DFT results

Calculations on aluminum replacing scandium (Al_Sc) (site 1 of 2) in In2Sc3N5 (space group Immm, No. 71) (substitution level 1/9) with PBEsol (remark: doubtful: it includes the strain energy of another functional's geometry) yield a substitution energy of 2.32 eV.
Calculations on SnGeSi2O8 (space group C2, No. 5) with SevenNet-0 (machine-learned potential) yield a volume of 16.3 Å³/atom.
Calculations on Sn substituting for As in BaCu2PAs (space group I4mm) (1 in 5) with optB88-vdW yield a density of states within about 0.4 eV of the Fermi level of 0.415 states/eV per atom.
With LDA, we obtain for a (001) film of InP (about 14 Å thick) a calculated band gap of 0.00 eV.
With PBE, we obtain for the (010) surface of TaNbAl6 (space group C2/m) (9.6 Å film) (remark: doubtful: it includes the strain energy of another functional's geometry) a surface energy of 2.07 J/m2.
Calculations on the (010) surface of C54 TiSi2 (space group Fddd) (6.2 Å film) with revPBE yield a density of states within about 0.2 eV of the Fermi level of 0.601 states/eV per atom.
With r²SCAN+rVV10+SOC, we obtain for Ga2In2TeS3 (space group R3m, No. 160) (remark: doubtful: it includes the strain energy of another functional's geometry) an energy of mixing from InGaS2 and InGaTe2 in the R3m structure of 68.90 meV/atom.
With r2SCAN, we obtain for InCo2TiN (space group P4/mmm, No. 123) a net magnetic moment of 0.64 μB/atom.
Calculations on a (10-10) slab of tungsten mononitride (WN) (space group P63mc, No. 186) (thickness t = 7.6 Å) with PBEsol yield a work function of 4.45 eV. Experimentally, WN (phase not stated) has a work function of 5 eV.
Calculations on a neutral O vacancy in NiN2O6 (space group Pa-3) (36-atom cell) with PBE (remark: doubtful) yield a calculated widest gap near the Fermi level of 0.827 eV.
With RPBE, we obtain for the marcasite iron ditelluride (010) surface (space group Pnnm, No. 58) (thickness t = 12.5 Å) (remark: doubtful) a calculated band gap of 0.00 eV. Experimentally, bulk FeTe2 (marcasite, Pnnm) has a band gap of 0.92 eV (polycrystal, thermal gap, from data above 600 K).
Calculations on SnZn2SiO6 (space group R-3, No. 148) with MACE-MPA-0 (machine-learned potential) yield a formation energy of -1.88 eV/atom.
Calculations on rocksalt lutetium mononitride with RPBE yield a volume of 13.9 Å³/atom. In experiments on it, the volume is 13.53 Å³/atom (diffraction).
With PW91, we obtain for the body-centered tetragonal indium (001) surface (thickness t = 13.7 Å) a work function of 3.94 eV. Measurements on In (I4/mmm) find a work function of 4.1 eV.
With rev-vdW-DF2, we obtain for a two-dimensional crystal of Ge2TeSe (space group Pmc21, No. 26) (2 ML) (remark: doubtful: the cells may differ in a second way, such as a distortion that only some of them made, so their differences needn't come from the stated change) an electron affinity of 3.89 eV.
With r²SCAN+D3(BJ), we obtain for a two-dimensional crystal of In2SeS (space group P63mc, No. 186) (2 ML) a mean distance to the nearest neighbour of 2.583 Å, a height between the outermost atoms of 13.56 Å and a mean spacing of the layers of 8.331 Å.
With PBEsol, we obtain for Al3In2P3As2 (space group R3m, No. 160) a lattice constant a of 4.045 Å, a lattice constant c of 49.43 Å, a density of 3.936 g/cm³, a mean distance to the nearest neighbour of 2.412 Å and a shortest distance between two atoms of 2.355 Å.
Calculations on the NbTiO4 (001) surface (space group P21/c, No. 14) (thickness t = 5.1 Å) with PBE (remark: doubtful) yield a largest spin moment on one atom of 0.348 μB.
Calculations on the (111) surface of Ni3Si (space group Pm-3m) (10.0 Å film) with RPBE yield a work function of 4.84 eV.
Calculations on a two-dimensional crystal of PtSnS4 (space group P2/m, No. 10) (1-layer slab) with LDA yield an electron affinity of 5.14 eV.
With r2SCAN, we obtain for a neutral manganese-site vacancy (V_Mn) in BiMnK (space group P4/nmm, No. 129) (24-site supercell) a mean outward shift of the defect site's first shell of neighbours of -0.063 Å and a largest shift of a host atom of 0.147 Å.
Calculations on LaNbO4 (space group I41/a) with PBE yield a calculated band gap of 4.15 eV. Measurements on LaNbO4 (monoclinic fergusonite, C2/c) find a band gap of 4.35 eV (powder, UV-vis diffuse reflectance).
With PBEsol, we obtain for a neutral silicon-site vacancy (V_Si) (site 2 of 7) in MoW3GeSi7 (space group Pm, No. 6) (24-atom supercell, elemental reference states) a formation energy of 2.93 eV.
Calculations on TiWO4 (space group I-4m2, No. 119) with PBEsol yield a lattice constant a of 3.897 Å, a lattice constant c of 8.525 Å, a density of 7.586 g/cm³, a mean distance to the nearest neighbour of 1.950 Å and a shortest distance between two atoms of 1.949 Å.